DFT results

Ba$_{2}$LiAgHfS$_{5}$ (P$\bar{1}$) / PBEsol / calculated band gap 0.70 eV
NbRhPt3 (Cmcm), (001) surface, 5.8 Å film / r2SCAN / calculated band gap 0.00 eV
GaAl$_{3}$As$_{3}$Bi (R3m) / PBEsol / calculated band gap 0.19 eV
Y$_{4}$PtIn$_{3}$, film, in (110) orientation,, ca. 10 Å thick, in the ordered crystal's own setting, outermost Y sites occupied by La / HSE06 / calculated band gap 0.00 eV
LiAgMoO$_{4}$ (100) surface (I$\bar{4}$), 10.1 Å slab / HSEsol / calculated band gap 4.35 eV
PbSnS$_{2}$ (010) surface (C2/m), 4.1 Å slab / r2SCAN / calculated band gap 1.72 eV [experimental value: bulk PbSnS2 (Pnma): optical gap = 1.05 eV]
Hf4Cu4Sn2Si2As3P (Fmm2) / HSE06 / calculated band gap 0.00 eV
thiodithiazyl dichloride (P2$_{1}$) / HSE06+D3 / calculated band gap 2.76 eV
Cs$_{2}$NaLiSe$_{2}$ (P$\bar{4}$m2) / HSE06 / calculated band gap 3.36 eV
ZrRhGa (P$\bar{6}$2m) / HSE12s / calculated band gap 0.00 eV
Fe$_{2}$IrRh$_{6}$ (100) surface (C2/m), 12.4 Å slab / HSEsol / calculated band gap 0.00 eV
V5Si (Cmmm), (010) surface, 12.2 Å film / HSE12s / calculated band gap 0.00 eV
Hf$_{4}$Fe$_{2}$PdPtSb$_{4}$ (I$\bar{4}$) / vdW-DF3-opt2 / calculated band gap 0.94 eV
Zr$_{3}$Au (110) surface (P4/mmm), 11.3 Å slab / HISS+SOC / calculated band gap 0.00 eV [experimental value: bulk Zr3Au (Pm-3n): band gap = 0 eV (a metal, no gap)]
NiB (Cmcm) / optB88-vdW / calculated band gap 0.00 eV [experimental value: band gap = 0 eV (metallic, no gap)]
ordered CdS$_{0.5}$Se$_{0.5}$ (P3m1) / vdW-DF-cx / calculated band gap 0.64 eV
TiPdIn, film, in (10$\bar{1}$0) orientation,, roughly 8 angstroms thick / HSE06 / calculated band gap 0.00 eV
PdIn$_{2}$ (I4/mcm) / HSE06 / calculated band gap 0.00 eV
Ba$_{2}$Pd$_{6}$AlSb (R$\bar{3}$m) / r2SCAN+SOC / calculated band gap 0.00 eV
rubidium hafnium chloride, film, in (10$\bar{1}$1) orientation,, ~12 Å slab cut parallel to the {111} planes of the cubic parent structure / HSE12 / calculated band gap 6.00 eV
Y$_{5}$AuCu$_{4}$ (101) surface (P4/mmm), 10.2 Å slab / HSEsol / calculated band gap 0.00 eV
MgScPt (001) surface (Pnma), 4.1 Å slab / LDA / calculated band gap 0.00 eV
Pb$_{8}$Mg$_{2}$Te$_{5}$SSe$_{4}$ (Amm2) / r2SCAN / calculated band gap 0.59 eV
Tl$_{2}$VCl$_{5}$F (I4mm) / r2SCAN / calculated band gap 0.51 eV
bismuth disulfide (C2/m) / HSE06+D3 / calculated band gap 1.78 eV [experimental value: band gap = 1.1 eV (monoclinic high-pressure phase, powder, UV-Vis-NIR spectroscopy)]
Sc$_{2}$Mn$_{2}$Fe$_{3}$CoC$_{2}$ (Fmmm) / HSE12 / calculated band gap 0.00 eV
Na3SbCo2O6 (C2/m), (010) surface, 9.1 Å film / PBEsol / calculated band gap 0.17 eV
Hf3ZrCN2 (R3m), (11-20) surface, 8.0 Å film / r2SCAN / calculated band gap 0.00 eV
Y$_{8}$Co$_{3}$CuS$_{4}$ (Cm) / HSE06 / calculated band gap 0.00 eV
TiCo (Cmcm) / HSE06 / calculated band gap 0.00 eV [experimental value: TiCo (Pm-3m): band gap = 0 eV (a metal, no gap)]
Ba$_{4}$GaGe$_{7}$ (P$\bar{6}$m2) / HISS+SOC / calculated band gap 0.00 eV
ordered HgSe$_{0.5}$Te$_{0.5}$ (110) surface (Pmn2$_{1}$), 12.0 Å slab / HSE12s / calculated band gap 1.78 eV